Calculated properties

* ScSi2TaO8 in No. 119: GGA-PBEsol hole mass (harmonic mean over directions) 2.232 m_e
* Ba2LaNbO6 in No. 12: r²SCAN (remark: doubtful) hole mass (harmonic mean over directions) 1.725 m_e
* ordered Sn0.5Ge0.5O2 in No. 150, at 2 GPa: r²SCAN hole mass (harmonic mean over directions) 1.140 m_e
* Au3TaS2Te2 in Cmm2, -2.4% biaxial strain in the (010) plane: r²SCAN hole mass (harmonic mean over directions) 0.323 m_e, energy relative to the unstrained cell 7.976 meV/atom, mean in-plane stress, positive in tension -1.975 GPa
* AuCu2I3 in No. 156, +2.4% strain applied along the [11-20] axis: GGA-PBEsol hole mass (harmonic mean over directions) 0.303 m_e, energy relative to the unstrained cell 1.500 meV/atom, uniaxial stress, positive in tension 0.728 GPa
* Al2PCl in Pmn21: GGA-PBE hole mass (harmonic mean over directions) 0.466 m_e
* Be3CaO4 in No. 38: PBE+U (remark: doubtful) hole mass (harmonic mean over directions) 2.397 m_e
* CdI2-type HfS2: LDA hole mass (harmonic mean over directions) 0.623 m_e
* LiInSe2 in No. 33: WC hole mass (harmonic mean over directions) 0.557 m_e
* Ni3TeO6 in No. 146, (0001)-plane biaxial strain: -2%: r²SCAN hole mass (harmonic mean over directions) 3.653 m_e, largest spin moment on one atom 1.657 μB, energy relative to the unstrained cell 9.260 meV/atom, mean in-plane stress, positive in tension -7.084 GPa [experiment: unstrained Ni3TeO6 (R3): ordered moment 2.03 μB (for Ni, neutron powder diffraction)]
* ordered W0.25Mo0.75S2 in No. 25: LDA hole mass (harmonic mean over directions) 0.735 m_e
* ordered Mg0.25Zn0.75O in No. 25, -1.6% strain applied along the [100] axis: GGA-PBE (remark: doubtful) hole mass (harmonic mean over directions) 0.609 m_e
* ordered MgGe0.5Sn0.5N2 in No. 7, (001)-plane biaxial strain: +1%: PBE+D3(BJ) hole mass (harmonic mean over directions) 0.560 m_e, energy relative to the unstrained cell 1.910 meV/atom, mean in-plane stress, positive in tension 2.458 GPa
* rock-salt AgBr in Fm-3m, -0.5% biaxial strain in the (111) plane: PW91 (remark: doubtful) hole mass (harmonic mean over directions) 0.570 m_e [experiment: unstrained AgBr (Fm-3m): hole mass 0.79 m_e (single crystal, polaron mass; one of two values from band anisotropy, cyclotron resonance)]
* CaMgPCl in No. 160: PBE+D3(BJ) hole mass (harmonic mean over directions) 0.571 m_e
* ScInAl2N4 in P1, P1 order with 67% unlike pairs: GGA-PBE (remark: doubtful) hole mass (harmonic mean over directions) 1.053 m_e
* CsRbPtI6 in F-43m, -1.6% biaxial strain in the (111) plane: AM05 (remark: doubtful) hole mass (harmonic mean over directions) 0.851 m_e
* InGaAl4P6 in No. 21, +1.5% [010] uniaxial strain, lateral dimensions fixed: WC hole mass (harmonic mean over directions) 0.291 m_e
* NaH6TeO6F in R3, -2.4% uniaxial strain along [0001]: GGA-PBE (remark: doubtful) hole mass (harmonic mean over directions) 5.896 m_e
* ordered PbTi0.5Zr0.5O3 in No. 123: GGA-PBEsol hole mass (harmonic mean over directions) 0.432 m_e
* SnGe4SiN8 in Pm: PBE+D3(BJ) (remark: doubtful) hole mass (harmonic mean over directions) 8.117 m_e
* ordered Na0.5Li0.5Ta0.5Nb0.5O3 in No. 146: revTPSS hole mass (harmonic mean over directions) 2.582 m_e
* ordered Zr0.5Ti0.5O2 in No. 65, (001)-plane biaxial strain: +1%: GGA-PBEsol hole mass (harmonic mean over directions) 2.178 m_e, energy relative to the unstrained cell 2.273 meV/atom, mean in-plane stress, positive in tension 3.446 GPa
* ordered PbZnSe1.5Te0.5 in No. 6: PBE+U hole mass (harmonic mean over directions) 0.631 m_e
* CuGaW2O8 in No. 15: GGA-PBEsol hole mass (harmonic mean over directions) 1.984 m_e
* TiSiC2 in No. 186: GGA-PBE (remark: doubtful) hole mass (harmonic mean over directions) 0.709 m_e
* PbS, two-dimensional (2D) nanosheet: WC hole mass (harmonic mean over directions) 0.155 m_e
* ZrPCl in No. 156: GGA-PBE hole mass (harmonic mean over directions) 1.224 m_e
* SnZnSeTe in No. 156: GGA-PBEsol (remark: doubtful: the gap is so narrow that the bands may be inverted) hole mass (harmonic mean over directions) 0.438 m_e
* ordered W0.5Mo0.5Te2 in No. 59, +0.75% strain applied along the [001] axis: LDA hole mass (harmonic mean over directions) 1.263 m_e
* Zn3SeTe2 in No. 36: vdW-DF-cx hole mass (harmonic mean over directions) 0.202 m_e
* ordered Hf0.75Ti0.25S2 in No. 10: LDA (remark: doubtful: the gap is so narrow that the bands may be inverted) hole mass (harmonic mean over directions) 0.529 m_e